Simulation summary

In experiments on Si3N4 (Fd-3m), the formation enthalpy is -776 kJ/mol (powder, oxide melt drop solution calorimetry).
Q: What does DFT (PBEsol) give for spinel Si₃N₄?
A: The enthalpy of formation is -1.18 eV/atom.

Task: estimate the MACE-MPA-0 (machine-learned potential) result for K₃NaBa₂Sn₂O₈ (P1, triclinic).
Answer: enthalpy of formation -1.88 eV/atom

Task: estimate the DFT (PBEsol) result for Sc6Al3InN10 (Pm).
Answer: enthalpy of formation -1.57 eV/atom

In the lab, GeO2 (phase not stated) shows a formation enthalpy of -580 kJ/mol, or -2.004 eV/atom (298 K).
Task: estimate the DFT (PBEsol) result for GeO₂ (P6₄22, hexagonal).
Answer: enthalpy of formation -1.63 eV/atom

Q: What does PET-MAD-S 1.6 (machine-learned potential) give for Al₂PAs (P4̄m2, tetragonal)?
A: The enthalpy of formation is -0.67 eV/atom.

Task: estimate the DFT (PBE) result for In₃Ga₃AsP₅ (Cm, monoclinic) (remark: doubtful: it includes the strain energy of another functional's geometry).
Answer: enthalpy of formation -0.28 eV/atom

Q: What does PET-MAD-S 1.6 (machine-learned potential) give for Cu4IBr3 (P-43m)?
A: The enthalpy of formation is -0.39 eV/atom.

Q: What does r2SCAN+rVV10 give for RuCuAl₄ (I422, tetragonal) (remark: doubtful: it includes the strain energy of another functional's geometry)?
A: The enthalpy of formation is -0.31 eV/atom.

Task: estimate the DFT (PBE) result for LaNi₂Si (R3̄m, rhombohedral) (remark: doubtful: it includes the strain energy of another functional's geometry).
Answer: enthalpy of formation -0.61 eV/atom

Experimentally, SnSe (Pnma) has a formation enthalpy of -94.1 kJ/mol, or -0.488 eV/atom (298 K).
Task: estimate the DFT (PBEsol) result for rock-salt SnSe (Fm-3m).
Answer: enthalpy of formation -0.45 eV/atom

Q: What does PET-OMat-S (machine-learned potential) give for AlBNSb (R3m, rhombohedral)?
A: The enthalpy of formation is -0.20 eV/atom.

Q: What does PET-MAD-S 1.6 (machine-learned potential) give for SnSb2Se2Te2 (R3m) (remark: doubtful: it includes the strain energy of another functional's geometry)?
A: The enthalpy of formation is -0.24 eV/atom.

Task: estimate the DFT-LDA result for In5GaAs6 (Cm).
Answer: enthalpy of formation -0.23 eV/atom

Task: estimate the DFT (PBE) result for Sc₄AlN₅ (C2/m, monoclinic).
Answer: enthalpy of formation -1.73 eV/atom

Task: estimate the DFT (PBE) result for Cs3KAg2Bi2 (Pm).
Answer: enthalpy of formation -0.33 eV/atom

Task: estimate the DFT-LDA result for a sheet of BAs (P63/mmc) (1 layer).
Answer: enthalpy of formation 0.50 eV/atom

Task: estimate the BLYP result for GaAl (Cmmm, orthorhombic) (remark: doubtful: it includes the strain energy of another functional's geometry).
Answer: enthalpy of formation 0.13 eV/atom

Q: What does DFT (PBE) give for LuGaO3 (R3c)?
A: The enthalpy of formation is -2.62 eV/atom.

Q: What does PET-OMat-S (machine-learned potential) give for Hf₃P₂SeS₂ (Amm2, orthorhombic)?
A: The enthalpy of formation is -1.05 eV/atom.

Task: estimate the r2SCAN meta-GGA result for AlNbO₄ (Cmmm, orthorhombic) (remark: doubtful: it includes the strain energy of another functional's geometry).
Answer: enthalpy of formation -3.08 eV/atom

Task: estimate the DFT-LDA result for La4AgHgCu2Sb8 (I-42m) (remark: doubtful: it includes the strain energy of another functional's geometry).
Answer: enthalpy of formation -0.70 eV/atom

Task: estimate the PET-OMat-S (machine-learned potential) result for InAlAsSb (R3m, rhombohedral).
Answer: enthalpy of formation -0.17 eV/atom

Q: What does LAK give for Sc₂AlInO₆ (R3, rhombohedral)?
A: The enthalpy of formation is -3.21 eV/atom.

Q: What does PET-OMAD-S (machine-learned potential) give for NbGeCSi (P3m1, trigonal)?
A: The enthalpy of formation is 0.14 eV/atom.